Calculated properties

Formula & Symmetry & System & Functional & Volume per atom [Å³/atom] & experiment \\
\hline
ZnTiIrGa & F-43m & - & MACE-MPA-0 (machine-learned potential) & 14.7 & - \\
BeZn$_{2}$Te$_{3}$ & Imm2, No. 44 & - & PET-OMat-S (machine-learned potential) & 27.1 & - \\
Y$_{2}$C$_{3}$N$_{6}$ & C2/m, No. 12 & ε$_{biax}$ = -1.2% in the (001) plane & PBEsol & 12.2 & - \\
RbNaZn$_{2}$Sb$_{2}$ & P-3m1, No. 164 & - & PET-OMat-S (machine-learned potential) & 30.7 & - \\
ZrTa$_{2}$Rh$_{9}$ & P-3m1, No. 164 & - & r2SCAN+SOC & 14.7 & - \\
LaNi2Sn & R-3m & - & HSE12s+SOC & 20.0 & - \\
TaNi6Sn & P4/mmm & +2% biaxial strain in the (110) plane & PET-OMat-S (machine-learned potential) & 13.0 & - \\
Bi2Se3 & P21/m & - & PET-OMAD-S (machine-learned potential) & 30.0 & Bi2Se3 (R-3m): volume 28.38 Å³/atom (diffraction) \\
Bi$_{2}$Ti$_{4}$O$_{11}$ & C2/m, No. 12 & - & PET-OMat-S (machine-learned potential) & 12.6 & volume 12.24 Å³/atom (diffraction) \\
YTlPbI$_{6}$ & P312, No. 149 & - & HSE06 & 47.8 & - \\
Rb$_{2}$ZrCl$_{2}$I$_{4}$ & C2/m, No. 12 & - & MS1 & 40.9 & - \\
AgBiF$_{4}$ & I4$_{1}$/amd, No. 141 & ε$_{biax}$ = +0.8% in the (001) plane & r2SCAN & 15.3 & - \\
NaF$_{3}$ & R-3m, No. 166 & - & r2SCAN & 11.3 & - \\
YRh$_{2}$Sn & I4/mmm, No. 139 & - & PBEsol & 17.6 & - \\
GaAlN2 & P4/nmm & - & revTPSS & 8.9 & - \\
CdCN$_{2}$ & R-3m, No. 166 & +0.75% strain applied along the [11-20] axis & r2SCAN+rVV10 & 13.1 & unstrained CdCN2 (R-3m): volume 13.10 Å³/atom (diffraction) \\
NaO & P6$_{3}$/mmc, No. 194 & under 4.5 GPa pressure & PBEsol & 11.4 & NaO (P-62m) at ambient pressure: volume 12.40 Å³/atom (diffraction) \\
Sc2Br4ICl & Cm & - & LDA & 28.9 & - \\
ZnTeO$_{4}$ & P2/c, No. 13 & - & r2SCAN & 11.2 & - \\
Cd$_{2}$Hg$_{3}$Te$_{5}$ & R3m, No. 160 & ε$_{biax}$ = -2% in the (0001) plane & Stillinger-Weber (force field) & 33.0 & - \\
HfZr$_{2}$Ag & P4/mmm, No. 123 & - & r2SCAN+D3(BJ) & 21.0 & - \\
AgAl$_{3}$As$_{2}$Te$_{2}$ & P-4m2, No. 115 & ε$_{biax}$ = +0.8% in the (100) plane & PET-OMAD-S (machine-learned potential) & 26.5 & - \\
ZrVRu$_{2}$ & P4/mmm, No. 123 & - & HSE06 & 15.5 & - \\
Ta$_{2}$CN & P3m1, No. 156 & - & r2SCAN & 13.5 & - \\